Computed values

With DFT-HSE06, we obtain for tetragonal Sc2PtPd [P4/mmm] a density of states within about 0.2 eV of the Fermi level of 0.454 states/eV per atom, a mean Fermi velocity of 8.396 10⁵ m/s, a shear modulus (Hill average) of 39.85 GPa, a Young's modulus (Hill average) of 108.5 GPa, an elastic constant C11 of 187.4 GPa and an elastic constant C12 of 98.34 GPa. Calculations on cubic MnCoNiMg [F-43m] with DFT-r2SCAN yield a density of states within about 0.2 eV of the Fermi level of 0.772 states/eV per atom, a mean Fermi velocity of 2.516 10⁵ m/s, a spin polarisation near the Fermi level of -35.22 % and a largest spin moment on one atom of 3.443 μB. Calculations on tetragonal Zr3ScSb2 [P-4m2] with DFT-PBEsol yield a density of states within about 0.4 eV of the Fermi level of 0.785 states/eV per atom, a highest zone-centre vibration of the computed cell of 288.0 cm⁻¹ and an energy of mixing from Sc2Sb and Zr2Sb in the P4/nmm structure of 46.88 meV/atom. Calculations on Cu2HgSnSSe3 [Cm] with DFT-PBEsol yield a formation energy of -0.28 eV per atom. With DFT-HSE06, we obtain for monoclinic Ba2AgAuO4 [C2/m] a volume of 17.8 Å³ per atom. Calculations on orthorhombic Hf3Zr2TiAu3Cu3 [Cmm2] with DFT-PBEsol (remark: doubtful: it relaxed to a cell whose proportions differ from the given one's by over 8%) yield a bulk modulus of 145 GPa. When unstrained PdTe (NiAs type, P63/mmc) is measured, a = 4.152, c = 5.672 Å (298 K). When unstrained PdTe (kotulskite, nickeline type, P63/mmc) is measured, the density is 9.18 g/cm³. With DFT-r2SCAN, we obtain for kotulskite (PdTe) [P63/mmc] (-2.4% biaxial strain in the (10-10) plane) a lattice constant c of 5.598 Å, a density of 9.082 g/cm³, a mean distance to the nearest neighbour of 2.775 Å, a shortest distance from Te to its first shell of neighbours of 2.775 Å, a longest distance from Te to its first shell of neighbours of 2.856 Å and a strain normal to the (10-10) plane of 3.319 %. Calculations on tetragonal ordered Ba0.25Sr0.75NiSi [I4mm] (under biaxial strain of +2.25% in the (100) plane) with rev-vdW-DF2 yield a density of states within about 0.4 eV of the Fermi level of 0.680 states/eV per atom and a mean in-plane stress, positive in tension of 1.282 GPa. Calculations on orthorhombic SrZn2O3 [Immm] (under biaxial strain of -1.5% in the (001) plane) with MS1 yield a volume of 12.4 Å³ per atom. Calculations on L12 Pt3Pb [Pm-3m] with DFT (LDA) yield a density of states within about 0.2 eV of the Fermi level of 0.292 states/eV per atom and a mean Fermi velocity of 3.040 10⁵ m/s. With DFT-r2SCAN, we obtain for FeIr2Cd3 [P4/mmm] (remark: not the ground state; without LO-TO splitting) a highest zone-center phonon frequency of 209 cm⁻¹. Measurements on WCl6 (R-3) at ambient pressure find a volume of 25.50 Å³/atom (diffraction). With rev-vdW-DF2, we obtain for alpha-WCl6 (P = 4 GPa) a volume of 21.4 Å³ per atom. With DFT-PBEsol, we obtain for tetragonal Mn3PtC [P-4m2] (at the lattice parameters of Mn3PtN) a density of states within about 0.4 eV of the Fermi level of 0.728 states/eV per atom, a highest zone-centre vibration of the computed cell of 736.2 cm⁻¹ and a largest spin moment on one atom of 2.279 μB. With DFT-PBEsol, we obtain for BaMg2Au2 [I4/mmm] a density of states within about 0.2 eV of the Fermi level of 0.484 states/eV per atom, a shear modulus (Hill average) of 18.66 GPa, a Young's modulus (Hill average) of 50.02 GPa, an elastic constant C11 of 70.10 GPa, an elastic constant C12 of 39.91 GPa and an elastic constant C13 of 43.72 GPa. With DFT-r2SCAN, we obtain for tetragonal ordered Zr0.5Ti0.5Au4 [P4/m] (remark: doubtful) a density of states within about 0.2 eV of the Fermi level of 0.474 states/eV per atom. Calculations on hexagonal Rb2AgCuTe2 [P-6m2] with GW (G0W0 from HSE06) yield a calculated smallest direct gap of 1.598 eV. With DFT-PBEsol, we obtain for Ta2NiAl3 [P63/mmc] (at 20 GPa) a resistivity at 300 K of 11.8 μΩ cm. Calculations on monoclinic KAgAcScSe4 [P2/m] with optB86b-vdW (remark: doubtful) yield a hole mass (harmonic mean over directions) of 0.408 m_e. Calculations on orthorhombic Ca6Mg3AgAu2 [Cmmm] with DFT-PBEsol yield a density of 4.253 g/cm³, a mean distance to the nearest neighbour of 3.163 Å, a lattice constant a of 5.146 Å, a lattice constant b of 15.45 Å, a lattice constant c of 8.008 Å and a mean distance from Au to its 8 nearest neighbours of 3.090 Å. Calculations on hexagonal Zr3Cu2AuAl3 [P-62m] with rMS-RPBEl yield a volume of 17.3 Å³ per atom. Calculations on monoclinic WF3 [C2/m] with optB86b-vdW yield a calculated smallest direct gap of 0.521 eV. With bond-order (force field), we obtain for orthorhombic ordered Cd0.75Zn0.25Te [Amm2] (remark: without LO-TO splitting) a highest zone-center phonon frequency of 223 cm⁻¹. With revTPSS, we obtain for trigonal ordered Zr0.5Ti1.5NS [P3m1] a density of states within about 0.2 eV of the Fermi level of 0.427 states/eV per atom. Calculations on cubic AuGeSb [P2_13] with TPSS (remark: doubtful: it includes the strain energy of another functional's geometry) yield a formation energy of 0.00 eV per atom. With PET-OMAD-S (machine-learned potential), we obtain for Sc5AlN6 [P2/m] a formation energy of -1.93 eV per atom. Calculations on NbMo2Al [Ama2] with DFT-PBEsol yield a formation energy of -0.24 eV per atom. Calculations on orthorhombic B5N3PAs [Imm2] (P = 8 GPa) with mBJ yield a calculated band gap of 1.14 eV. Experimentally, PbS (Fm-3m) has a band gap of 0.42 eV (NaCl type, 300 K, direct). With DFT (LDA), we obtain for rock-salt PbS (remark: doubtful: the gap is so narrow that the bands may be crossed or inverted) a calculated band gap of 0.07 eV. Calculations on Pd2Si3 [P63/mmc] (+2.4% uniaxial strain along [0001]) with DFT-HSE06 yield a density of states within about 0.2 eV of the Fermi level of 0.226 states/eV per atom. Calculations on monoclinic NaNiO2 [P2_1/c] (shear strain of +3% between the [100] and [010] directions) with DFT-HSE06 yield a net magnetic moment of 0.25 μB per atom. With DFT-PBEsol, we obtain for L21 ScCu2In a resistivity at 300 K of 14.2 μΩ cm. With LDA (VWN), we obtain for Mo2GaC [R3m] a density of states within about 0.2 eV of the Fermi level of 0.542 states/eV per atom and a mean Fermi velocity of 4.416 10⁵ m/s.